Computed values

Compound; Space group; System; experiment; Theory; Result
S1 Se1 Sn6 Te4; #8; at the lattice parameters of Pb6SSeTe4; -; hybrid DFT (HSE06); theoretical band-gap energy 0.5 eV
Ba2 Cu1 Pt1 Sb2; #187; -; -; HSEsol; electronic density of states near the Fermi level (within about 0.2 eV) 0.311 states/eV per atom
Ga3 Hf5; #193; -; formation enthalpy -363.2 kJ/mol (298 K, direct synthesis calorimetry); DFT (r2SCAN); formation energy from the elements -0.5 eV/atom
Ca1 O8 S2 Sr1; #148; +0.8% uniaxial deformation along [0001]; -; DFT (PBEsol); effective mass of electrons 0.49 m₀
B1 Ge2 Mn6; #189; [11-20] axis strained by +1.5%, remaining dimensions unchanged; -; DFT (r2SCAN); theoretical band-gap energy 0.0 eV
ordered Cd0.5Zn0.5O; #141; -; -; DFT (r2SCAN); "unit-cell edge length a 4.580 Å; c-axis lattice parameter 8.827 Å; ρ_calc 7.526 g cm⁻³; mean nearest-neighbour distance 2.096 Å"
PtNi8; I4/mmm; -; -; DFT-LDA; "electronic density of states near the Fermi level (within about 0.2 eV) 1.730 states/eV per atom; spin polarization around the Fermi energy -73.59 %; largest single-site spin moment (m_max) 0.682 Bohr magnetons"
Hg2 P3 Sb1 Sn2; #5; -; -; MACE-MPA-0 (machine-learned potential); mean atomic volume 28 A^3/atom